{"compound": "LaZnPO", "space_group": "P4/nmm", "method": "HSE06 with spin-orbit coupling where it matters, over all directions", "average electron effective mass [m0]": 0.27}
{"compound": "YMoO3", "space_group": "Pnma", "method": "HSE06 with spin-orbit coupling where it matters, over all directions", "remark": "without spin-orbit coupling", "average electron effective mass [m0]": 1.19}
{"compound": "zinc-blende CdSe", "space_group": "F-43m", "expt.": "CdSe (F-43m): electron mass = 0.119 m_e (film, doped, 10.5 nm, 4.2 K, cyclotron resonance)", "method": "r²SCAN, without spin-orbit coupling, over all directions", "average electron effective mass [m0]": 0.10}
{"compound": "GeIBr", "space_group": "P-3m1", "method": "r²SCAN, without spin-orbit coupling", "average electron effective mass [m0]": 0.38}
{"compound": "Cs2PSe5", "space_group": "P-1", "method": "HSE06 with spin-orbit coupling where it matters", "average electron effective mass [m0]": 1.17}
{"compound": "Cs5Te3", "space_group": "I4/m", "method": "r²SCAN, without spin-orbit coupling, over all directions", "average electron effective mass [m0]": 0.50}
{"compound": "Sr2In2SnS7", "space_group": "P2_1/m", "method": "HSE06 with spin-orbit coupling where it matters, over all directions", "average electron effective mass [m0]": 0.86}
{"compound": "Ag2CdSiTe4", "space_group": "I-42m", "method": "HSE06 with spin-orbit coupling where it matters, over all directions", "average electron effective mass [m0]": 0.12}